DFT results

Calculations on ScMgSi2 (No. 123) with AM05 (remark: without LO-TO splitting) yield an ω_max(Γ) of 336 1/cm.

Calculations on Sn2PbGeSe2Te2 (Pm) with rVV10 yield a formation enthalpy of -0.31 eV atom⁻¹.

With HISS, we obtain for barium metaniobate (BaNb2O6) (No. 55) a bulk modulus B of 138 GPa.

Calculations on FeVF6 (No. 148) ((0001) biaxial strain, ε = -2%) with r²SCAN (remark: without LO-TO splitting) yield an ω_max(Γ) of 548 1/cm.

With r²SCAN, we obtain for CaZn2TeO6 (R3) a calculated bandgap of 2.74 eV.

Calculations on Sr2Ru4Si2AsP (Amm2) (-3% uniaxial strain along [010]) with HSE06 yield an average volume per atom of 17.9 Å3/atom.

Calculations on NiAg4Sn (C2/m) with r2SCAN+rVV10 yield a calculated bandgap of 0.00 eV.

Calculations on BTaO4 (F-43m) with MACE-MPA-0 (machine-learned potential) yield a bulk modulus B of 114 GPa.

Calculations on Cu3Mg2Ca (No. 123) with HSE06 yield a density of states N(E) averaged over approximately EF ± 0.2 eV of 0.322 states/eV per atom.

With vdW-DF3-opt1, we obtain for RbBrF2 (No. 166) ((0001) biaxial strain, ε = -2.25%) (remark: without LO-TO splitting) an ω_max(Γ) of 453 1/cm.

With LDA, we obtain for HgHfI6 (R-3) a calculated bandgap of 0.74 eV.

Calculations on NbV2ZrN4 (No. 123) with rVV10+SOC (remark: not the ground state) yield a magnetic moment of 0.32 Bohr magnetons per atom.

Calculations on silver metaborate (AgBO2) (No. 122) with r2SCANh yield a calculated bandgap of 2.60 eV.

Calculations on NbTaSi3As (No. 8) (using the TaNbAsP3 cell parameters) with r²SCAN yield an average nearest-neighbor distance of 2.512 Å and an average distance from the Si site to its first coordination shell of 2.667 Å.

With HSE06, we obtain for Ni5Co (No. 187) a density of states N(E) averaged over approximately EF ± 0.2 eV of 0.423 states/eV per atom, a spin polarization P close to the Fermi level of -50.02 % and a largest single-site spin moment (m_max) of 2.153 μ_B.

Calculations on CdZnSSe (No. 25) with r²SCAN yield a calculated bandgap of 1.46 eV. In experiments on Cd0.5Zn0.5S0.5Se0.5 (wurtzite, P63mc), the band gap is 2.45 eV (film, 300 K, optical transmission).